Crystal, Space group, Case, Functional, Remark, Enthalpy of formation [eV/atom], experimental value
Hf5CN4, I4/m, -, GGA-PBE, -, -1.65, -
wurtzite gallium arsenide, -, -, r²SCAN, -, -0.45, "GaAs (F-43m): formation enthalpy -87.7 kJ/mol (298 K, tin solution calorimetry)"
CaMgGe4O10, #1, -, r²SCAN, -, -2.22, -
ordered Ga0.5ScAl0.5BN3, #8, -, GGA-PBEsol, doubtful: it includes the strain energy of another functional's geometry, -1.10, -
w-boron nitride, #186, -, GGA-PBE, -, -1.16, "formation enthalpy -263.2 kJ/mol (powder, 298.15 K, fluorine bomb calorimetry)"
ordered PbS0.6Se0.2Te0.2, #160, -, r²SCAN, doubtful: it includes the strain energy of another functional's geometry, -0.63, -
Hg6Si2O7, #12, -, PBE+D3(BJ), -, -1.29, -
ordered Sb2Se0.5Te2.5, #12, -, LDA, doubtful: it includes the strain energy of another functional's geometry, -0.12, -
ordered Ga0.8Al0.2P0.4As0.6, #160, -, GGA-PBEsol, -, -0.36, -
HfZrO4, P21/m, -, GGA-PBE, doubtful: it includes the strain energy of another functional's geometry, -3.48, -
Al2TaNbO8, Cm, -, GGA-PBEsol, -, -2.72, -
ordered Na2AuSb0.5As0.5, #38, -, revPBE+D3(BJ), -, -0.44, -
Cd2SnO4, Pbam, -, SevenNet-l3i5 (machine-learned potential), -, -1.32, -
CoNiAl2, #4, -, PET-OMat-S (machine-learned potential), -, -0.52, -
Cu3AgIn4S8, #5, -, GGA-PBEsol, -, -0.45, -
In2GaAs2Sb, #8, -, r²SCAN, -, -0.32, -
Pt2Cd3InZn2, #107, -, PET-MAD-S 1.6 (machine-learned potential), -, -0.20, -
Ba3Al3Si2Ge, #155, -, GGA-PBE, -, -0.42, -
Co2CuAu3In6, P2/m, -, LDA, doubtful: it includes the strain energy of another functional's geometry, -0.02, -
chalcopyrite zinc tin arsenide, #122, -, optB86b-vdW, doubtful: it includes the strain energy of another functional's geometry, -0.15, formation enthalpy -58.6 kJ/mol
TlPbBr3, Pnma, -, revPBE, doubtful: it includes the strain energy of another functional's geometry, -0.94, -
La2BiO2, I4/mmm, -, SevenNet-0 (machine-learned potential), -, -2.72, -
BiSb3Se6, -, sheet, PET-OMat-S+D3(BJ) (machine-learned potential), -, -0.24, -
Sn4SeS7, P3m1, "sheet, 1 layer", optB86b-vdW, doubtful: it includes the strain energy of another functional's geometry, -0.44, -